Computed values

PrNiHgH₂ (P6₃/mmc), (112̄0) facet, non-spin-polarized; r²SCAN; specific surface energy 1.1 J/m²
YRh₂Sb (Fm3̄m); r²SCAN; magnetization M 0.0 Bohr magnetons per atom
CrAlGe (Fdd2); r²SCAN; maximum atomic magnetic moment μ_max 2.71 Bohr magnetons; magnetic polarization J 0.00 T; absolute value of the spin polarization at EF 0.0 %; energy advantage of parallel spin alignment over the best alternative arrangement -65 meV per magnetic atom [measured: CrAlGe (TiSi2 type, orthorhombic, Fddd): saturation moment per atom 0.138 μB (5 K, Arrott plot)]
MgAl₂S₄ (Pc); GGA-PBEsol; magnetization M 0.0 Bohr magnetons per atom
Rb₃TlNb₄N₈ (P2₁2₁2₁); r²SCAN; formation energy with respect to competing phases 28 meV/atom
Bi₇CdO₆Cl₁₁ (P1̄); r²SCAN; heat of formation -1.3 eV atom⁻¹
BaBe₂N₂ (I4/mcm), (001) facet; r2SCAN+rVV10; specific surface energy 1.0 J/m²
Rb₃YF₆ (P2₁/c); r²SCAN; average volume per atom 21 A^3/atom [measured: Rb3YF6 (I4/mmm): volume 20.16 Å³/atom (diffraction)]